First-principles data

HSE06 predicts that a neutral missing Cu atom (v_Cu) in a sheet of Cl₆Cu₂Sn (36-atom supercell, referenced to the pure elements) (remark: doubtful: it includes the strain energy of another functional's geometry) has a defect formation energy of 1.06 eV.

PBEsol gives the (100) surface of V2Se3 (space group P-1) (12.3 Å film) (remark: not the ground state; doubtful) a surface formation energy of 0.95 J/m².

r2SCAN predicts that Sc substituting for Ti in L12 TiIr3 (space group Pm-3m) (1 in 8) has a lattice parameter a of 3.859 Å, an average distance from the dopant site to its 12 nearest neighbors of 2.765 Å and a relative variation of the volume per atom of 0.643 %.

HSE06 gives natrochalcite-type Co₂H₃Mo₂NaO₁₀ a lattice parameter a of 9.286 Å, a cell parameter along the b axis of 6.403 Å and a c-axis length of 7.667 Å.

r2SCAN gives the (010) surface of Ga2Si2O7 (space group P21/c) (9.4 Å film) a calculated energy gap of 3.36 eV.

PBEsol predicts that a (101)-oriented surface of B₂Co₂Gd (space group I4/mmm, #139) (film 9.9 angstroms in thickness) has a surface formation energy of 2.73 J/m².

r2SCAN gives a (112̄0)-oriented surface of CoSnTi (space group P6₃/mmc, #194) (film 8.8 angstroms in thickness) a work function φ of 4.63 eV.

N12 predicts that Hg at the In position (Hg_In) (next to 4 P) in As₄Ga₃In₃P₂ (space group P3m1, #156) (on 1 of 9 sublattice sites) has a substitutional energy of 1.33 eV.

r2SCAN-L gives Cl₄Cs₂I₂Nb (space group I4/mmm, #139) a DOS near EF (about ±0.2 eV) of 1.188 states/eV per atom.

SOGGA predicts that a neutral missing Te atom (v_Te) (site 4 of 6) in Cd₄SeTe₆Zn₃ (space group R3m, #160) (42-atom supercell, referenced to the pure elements) (remark: doubtful: it includes the strain energy of another functional's geometry) has a defect formation energy of 2.60 eV.

r2SCAN predicts that a neutral Zn antisite on the Cu site (Zn_Cu) in CuSb₃Sr₂Zn₂ (space group P6₃/mmc, #194) (48-atom supercell, referenced to the pure elements) has a defect formation energy of 0.42 eV.

HSE06 predicts that the (010) surface of BaSrCrO4 (space group P21/m) (14.4 Å film) has a total magnetic moment per atom of 0.29 Bohr magnetons per atom.

r2SCAN+rVV10 predicts that Ru at the Ge position (Ru_Ge) in orthorhombic copper germanate (space group Pmma, #51) (Ru doping level: 25%) (remark: not the ground state; doubtful) has a lattice parameter a of 8.180 Å.

GAM predicts that a (100)-oriented surface of InLaO (space group P4/nmm, #129) (film 10.1 angstroms in thickness) has a work function φ of 2.33 eV.

optB88-vdW predicts that Al₄Pt₂Rh (space group C2/m, #12) has a DOS near EF (about ±0.4 eV) of 0.184 states/eV per atom.

r2SCAN predicts that a (110)-oriented surface of CsCl-type LaTl (film 11.1 angstroms in thickness) has a work function φ of 2.96 eV.

PBEsol gives a thin film exposing the (100) face of AuCaGa (about 8 Å thick, orientation given in the ordered crystal's axes, with strontium in place of the outermost calcium) a DOS near EF (about ±0.2 eV) of 0.626 states/eV per atom.

PBEsol predicts that a (110)-oriented surface of C₆Hf₂Nb₃Ti (space group C2/m, #12) (film 9.0 angstroms in thickness) has a work function φ of 3.46 eV.

MACE-MPA-0 (machine-learned potential) gives the (110) surface of PdCu4Zn5 (space group P4/mmm) (4.2 Å film) (remark: doubtful: the cells may differ in a second way, such as a distortion that only some of them made, so their differences needn't come from the stated change) a surface formation energy of 0.96 J/m².

SevenNet-l3i5 (machine-learned potential) predicts that CoMn₃ (space group P4/mmm, #123) (remark: doubtful: it relaxed to a cell whose proportions differ from the given one's by over 8%) has a min. optical phonon freq. at Γ (imag. as negative) of 195.1 cm-1.

PET-MAD-S 1.6 (machine-learned potential) predicts that a neutral Pt antisite on the Ga site (Pt_Ga) (5-fold site) in Ga₆PtSr (space group P4/mmm, #123) (32-atom supercell, referenced to the pure elements) has a defect formation energy of -1.13 eV.

PBEsol gives a neutral Nb antisite on the Sn site (Nb_Sn) (10-fold site) in NbSn₅ (space group Pmma, #51) (24-atom supercell) a DOS near EF (about ±0.4 eV) of 0.514 states/eV per atom.

PBEsol gives La at the Ra position (La_Ra) in NbO₆Ra₂V (space group I4/mmm, #139) (on 1 of 6 sublattice sites) (remark: not the ground state) a substitutional energy of -1.13 eV.

SCAN+rVV10 predicts that Te at the vanadium position (Te_V) in mcbirneyite (copper(II) orthovanadate) (on 1 of 4 sublattice sites) has a total magnetic moment per cell of 4.999 μ_B and a largest atomic spin magnetic moment of 0.668 μ_B.

r2SCAN gives a neutral Sb antisite on the P site (Sb_P) in Al₃P₂Sb (space group Imm2, #44) (54-atom supercell) an average outward breathing displacement of the defect's nearest neighbours of 0.191 Å and a maximum host-atom displacement of 0.209 Å.

HISS predicts that Pb substituting for Al in CoGa4Al (space group I4/mcm) (1 in 4) has a DOS near EF (about ±0.4 eV) of 0.228 states/eV per atom.

MACE-MPA-0 (machine-learned potential) predicts that C₅Hf₃Ti₂ (space group Immm, #71) (remark: without LO-TO splitting) has a top zone-centre optical mode of 643 cm-1.

LDA predicts that CdSnSb2 (space group I-42d) has an elastic constant C44 of 27.52 GPa, a VRH Poisson's ratio of 0.303, a longitudinal wave velocity of the polycrystalline aggregate of 3.537 km s⁻¹, a vt (polycrystal) of 1.882 km s⁻¹ and a θD from the mean sound velocity of 194.8 K.

LDA gives a neutral Ga antisite on the P site (Ga_P) in Al₂As₅Ga₄P (space group R3, #146) (48-atom supercell) a calculated largest Eg near the Fermi energy of 0.506 eV and a calculated electronic gap between occupied and empty levels of 0.000 eV.

r2SCAN predicts that a (112̄0)-oriented surface of P₂PdW (space group P6₃/mmc, #194) (film 8.5 angstroms in thickness) has a surface formation energy of 1.79 J/m².

HSE06+D3(BJ) gives 1T-PdSe2 (space group P-3m1) a cell volume per atom of 18.6 Å3/atom. Experiment gives PdSe2 (Pbca) a volume of 21.20 Å³/atom (diffraction).

PBEsol predicts that Fe₂Hf₂In₂IrRh (space group P4̄m2, #115) has a DOS near EF (about ±0.4 eV) of 0.433 states/eV per atom.